DFT results

1. GaTi₂Zr (Cmcm): r²SCAN site magnetic moment (max.) 0.55 μB, spontaneous magnetization 0.00 T, absolute spin polarisation at the Fermi level 0.0 %, ferromagnetic stabilization energy relative to the lowest competing magnetic order -5 meV per magnetic atom
2. TlNi2S2 (I4/mmm): r²SCAN site magnetic moment (max.) 0.53 μB, spontaneous magnetization 0.00 T, absolute spin polarisation at the Fermi level 0.0 %, ferromagnetic stabilization energy relative to the lowest competing magnetic order -8 meV per magnetic atom
3. As₂BaNi₂ (P4/mmm): r²SCAN (remark: the magnetic order is undecided) site magnetic moment (max.) 0.54 μB, spontaneous magnetization 0.00 T, absolute spin polarisation at the Fermi level 0.0 %, ferromagnetic stabilization energy relative to the lowest competing magnetic order -1 meV per magnetic atom
4. HgSSeTa (P3m1): r²SCAN+rVV10 (remark: the magnetic order is undecided) site magnetic moment (max.) 0.09 μB, spontaneous magnetization 0.03 T, absolute spin polarisation at the Fermi level 25 %, ferromagnetic stabilization energy relative to the lowest competing magnetic order 1.6 meV per magnetic atom
5. 1T-MnO2 (P-3m1): r²SCAN+U site magnetic moment (max.) 2.71 μB, spontaneous magnetization 1.05 T, ferromagnetic stabilization energy relative to the lowest competing magnetic order 1 meV per magnetic atom; vs measured: MnO2 (P42/mnm): ordered moment = 2.34 μB (for Mn)
6. BrEu₂O₂ (I4/mmm): r²SCAN (remark: the magnetic order is undecided) site magnetic moment (max.) 6.30 μB, spontaneous magnetization 1.44 T, absolute spin polarisation at the Fermi level 100 %, ferromagnetic stabilization energy relative to the lowest competing magnetic order 1 meV per magnetic atom
7. Al₄LaSr (Imm2): r²SCAN site magnetic moment (max.) 0.19 μB, spontaneous magnetization 0.08 T, absolute spin polarisation at the Fermi level 61 %
8. half-Heusler FeSbTi: GGA-PBE site magnetic moment (max.) 1.24 μB, spontaneous magnetization 0.21 T, absolute spin polarisation at the Fermi level 74 %, ferromagnetic stabilization energy relative to the lowest competing magnetic order 33 meV per magnetic atom
9. cubic SrVO3 (Pm-3m): r²SCAN site magnetic moment (max.) 0.82 μB, spontaneous magnetization 0.21 T, absolute spin polarisation at the Fermi level 99 %, ferromagnetic stabilization energy relative to the lowest competing magnetic order 4.2 meV per magnetic atom
10. PSV (Immm): GGA-PBE site magnetic moment (max.) 0.56 μB, spontaneous magnetization 0.15 T, absolute spin polarisation at the Fermi level 38 %, ferromagnetic stabilization energy relative to the lowest competing magnetic order 4 meV per magnetic atom
11. CmS (Fm3̄m): r²SCAN site magnetic moment (max.) 6.68 μB, spontaneous magnetization 0.00 T, absolute spin polarisation at the Fermi level 0.0 %, ferromagnetic stabilization energy relative to the lowest competing magnetic order -91 meV per magnetic atom
12. Mo₅S₁₃V₂ (R3): r²SCAN site magnetic moment (max.) 1.98 μB, spontaneous magnetization 0.00 T, ferromagnetic stabilization energy relative to the lowest competing magnetic order -7.2 meV per magnetic atom